First-principles data

Task: estimate the revTPSS result for B1 CTi.
Answer: mean density of states in a window of roughly ±0.4 eV centred on E_F 0.158 states/eV per atom

Task: estimate the LAK result for GeSi₅Ti₂W (space group C2, monoclinic).
Answer: mean density of states in a window of roughly ±0.4 eV centred on E_F 0.275 states/eV per atom

Task: estimate the GGA-PBEsol result for Co₃NiSi₈ (space group Cmmm, orthorhombic).
Answer: mean density of states in a window of roughly ±0.4 eV centred on E_F 0.265 states/eV per atom

Q: What does RPBE give for Al₃Ni₂Ti (space group P3̄m1, trigonal)?
A: The mean density of states in a window of roughly ±0.4 eV centred on E_F is 0.767 states/eV per atom.

Q: What does rev-vdW-DF2 give for a substitutional O impurity at the N site in CNNbTa (space group P3m1, trigonal) (under -0.5% of biaxial strain in the (0001) plane, 25% O)?
A: The mean density of states in a window of roughly ±0.4 eV centred on E_F is 0.365 states/eV per atom.

Q: What does GGA-PBE give for a neutral Ru vacancy in RuO2 (space group P42/mnm) (24-atom cell)?
A: The mean density of states in a window of roughly ±0.4 eV centred on E_F is 0.537 states/eV per atom.

Task: estimate the GGA-PBEsol result for a neutral Th monovacancy (6-fold site) in Al₂Th₃ (space group P4/mbm, tetragonal) (30-atom cell).
Answer: mean density of states in a window of roughly ±0.4 eV centred on E_F 1.137 states/eV per atom

Q: What does optB88-vdW give for MnPtSb (space group F4̄3m, cubic)?
A: The mean density of states in a window of roughly ±0.4 eV centred on E_F is 0.310 states/eV per atom, the electron spin polarization in an energy window around E_F is 69.15 % and the maximum atom-resolved spin moment is 3.790 Bohr magnetons.
Experimentally, it has an ordered moment of 4.02 μB (for Mn, the spin part alone, by x-ray magnetic circular dichroism).